Calculated properties

We ran HSE03 on HfZrPd<sub>6</sub> intermetallic (P4/mmm, tetragonal) (remark: doubtful: the average over energy may be far from the value at the Fermi level itself, and can even change the other way) and found that its DOS near E<sub>F</sub> (about ±0.4 eV) is 0.480 states/eV per atom. When zirconium triselenide (P2<sub>1</sub>/m, monoclinic) (+0.8% uniaxial strain along [001]) is calculated with GFN1-xTB (tight binding) (remark: doubtful: it relaxed to a cell whose proportions differ from the given one's by over 8%), the E<sub>strained</sub> − E<sub>unstrained</sub> is 0.207 meV atom⁻¹ and the uniaxial tensile stress (negative in compression) is 0.354 GPa. We ran OFR2 on NbCo<sub>3</sub>NiAg intermetallic (R3m, rhombohedral) (at 6 GPa) and found that its net magnetization is 0.49 μB per atom. When FeGa5 (I4/mcm) is calculated with PET-OMat-S (machine-learned potential), the formation enthalpy is -0.10 eV atom⁻¹. When Pt7Ni5 (Pmm2) (-2% biaxial strain in the (010) plane) is calculated with r2SCAN meta-GGA (remark: doubtful), the E<sub>strained</sub> − E<sub>unstrained</sub> is 13.42 meV atom⁻¹ and the mean in-plane stress (negative in compression) is -7.695 GPa. When BaCu2Se2 (Pnma) is calculated with M06-HF, the theoretical bandgap energy is 6.97 eV. When it is measured, the band gap is 1.8 eV (powder, 295 K, diffuse reflectance). We ran MACE-MPA-0 (machine-learned potential) on barium titanium ruthenium oxide (Ba<sub>2</sub>TiRuO<sub>6</sub>) (P4/mmm, tetragonal) and found that its bulk modulus B<sub>0</sub> is 163 GPa. When PdAl<sub>2</sub> intermetallic (Fm-3m, cubic) (at 16 GPa) is calculated with MS-B86bl, the volume is 15.5 Å^3/atom. We ran PET-MAD-S 1.6 (machine-learned potential) on lanthanum gold selenide (LaAuSe) (P4/nmm, tetragonal) and found that its formation enthalpy is -1.30 eV atom⁻¹. When the hafnium niobium oxide HfNbO₄ (P4̄2₁m) is calculated with mBEEF, the DOS near E<sub>F</sub> (about ±0.4 eV) is 0.528 states/eV per atom. When In2Ga3N5 (Cm) is calculated with r2SCAN meta-GGA, the direction-averaged hole mass m<sub>h</sub> (harmonic mean) is 0.246 m0. We ran MACE-MPA-0 (machine-learned potential) on YVNi<sub>2</sub>Sn<sub>2</sub> intermetallic (R3m, rhombohedral) and found that its bulk modulus B<sub>0</sub> is 92 GPa. We ran GFN1-xTB (tight binding) on Bi3Se4 (R-3m) (at 1.5 GPa) (remark: doubtful: it relaxed to a cell whose proportions differ from the given one's by over 8%) and found that its volume is 25.2 Å^3/atom. Experiment gives Bi3Se4 (R-3m) at ambient pressure a volume of 29.67 Å³/atom (diffraction). When GaNF (C2/m, monoclinic) is calculated with r²SCAN+rVV10, the volume is 19.2 Å^3/atom. When In<sub>3</sub>Al<sub>3</sub>Se<sub>2</sub>Te<sub>4</sub> (Cm, monoclinic) (+1% biaxial strain in the (001) plane) is calculated with PBEsol+D3(BJ), the theoretical bandgap energy is 1.18 eV. When platinum palladium silicide (Pt<sub>2</sub>Pd<sub>3</sub>Si<sub>4</sub>) (P3m1, trigonal) (at 2.5 GPa) is calculated with DFT-LDA, the DOS near E<sub>F</sub> (about ±0.2 eV) is 0.391 states/eV per atom. We ran HSE06 hybrid DFT on EuCu<sub>2</sub>Ga<sub>2</sub> intermetallic (P4/nmm, tetragonal) and found that its volume is 18.9 Å^3/atom. When VAg<sub>3</sub> intermetallic (Pm-3m, cubic) is calculated with TM, the DOS near E<sub>F</sub> (about ±0.2 eV) is 0.576 states/eV per atom, the average v<sub>F</sub> is 3.912 10⁵ m/s, the degree of spin polarisation around E<sub>F</sub> is 17.47 % and the maximum local spin moment is 2.597 Bohr magnetons. We ran r²SCAN+D3(BJ) on C<sub>3</sub>H<sub>3</sub>BrN<sub>2</sub>O<sub>3</sub> (P2<sub>1</sub>/m, monoclinic) (remark: doubtful) and found that its direction-averaged hole mass m<sub>h</sub> (harmonic mean) is 2.804 m0. We ran vdW-DF2 on HfSeI<sub>2</sub> (R3m, rhombohedral) (remark: without LO-TO splitting) and found that its highest Γ-point phonon frequency is 283 cm-1. When Ga<sub>3</sub>AsBi<sub>2</sub> (P4/mmm, tetragonal) (on the lattice of Ga3PBi2) is calculated with SCAN, the theoretical bandgap energy is 0.00 eV. We ran DFT-LDA on TiTaCo<sub>4</sub>Ag<sub>2</sub> intermetallic (P-4m2, tetragonal) and found that its net magnetization is 0.05 μB per atom. We ran Stillinger-Weber (force field) on ZnSe (R3m) and found that its volume is 22.8 Å^3/atom. Measurements on ZnSe (F-43m) find a volume of 22.55 Å³/atom (diffraction). We ran HSE06 hybrid DFT on TiGa<sub>7</sub> intermetallic (Fm-3m, cubic) (-1% biaxial strain in the (001) plane) and found that its theoretical bandgap energy is 0.00 eV. We ran PET-OMat-S (machine-learned potential) on molybdenum monophosphide (P6<sub>3</sub>/mmc, hexagonal) (+2% biaxial strain in the (0001) plane, other dimensions held) (remark: without LO-TO splitting) and found that its highest Γ-point phonon frequency is 411 cm-1. In the lab, unstrained MoP (P-6m2) shows a highest zone-centre phonon of 409 cm⁻¹ (single crystal, Raman at room temperature). We ran r2SCAN meta-GGA on BaAgAl3 (I4mm) and found that its volume is 23.5 Å^3/atom. We ran r²SCAN+D3(BJ) on WV2MoSe8 (Cm) (-2.4% biaxial strain in the (100) plane) and found that its lattice parameter along the a axis is 13.01 Å, its b lattice parameter is 3.229 Å, its c lattice constant is 11.18 Å, its density is 7.242 g cm⁻³, its average nearest-neighbour interatomic distance is 2.462 Å and its d<sub>min</sub>(V–first shell) is 2.406 Å. We ran r²SCAN+D3(BJ) on Sb<sub>4</sub>Al<sub>3</sub>PAs<sub>6</sub> (R3m, rhombohedral) and found that its DOS near E<sub>F</sub> (about ±0.4 eV) is 0.112 states/eV per atom. When Ruddlesden–Popper K<sub>2</sub>SrTa<sub>2</sub>O<sub>7</sub> is calculated with DFT (PBEsol), the theoretical bandgap energy is 2.09 eV. As measured, it has an optical gap of 3.8 eV (roughly, at an unstated temperature, by diffuse reflectance, on a powder). When ZrNb3C2P2 (P3m1) is calculated with HSE06 hybrid DFT, the DOS near E<sub>F</sub> (about ±0.2 eV) is 0.212 states/eV per atom. We ran HSE06 hybrid DFT on CuTa2W5 (Pm) (on the lattice of TiTa2W5) and found that its theoretical bandgap energy is 0.00 eV. When Sr<sub>3</sub>Bi<sub>2</sub>O<sub>4</sub>Te<sub>2</sub> (R-3m, rhombohedral) is calculated with rVV10, the formation enthalpy is -1.77 eV atom⁻¹.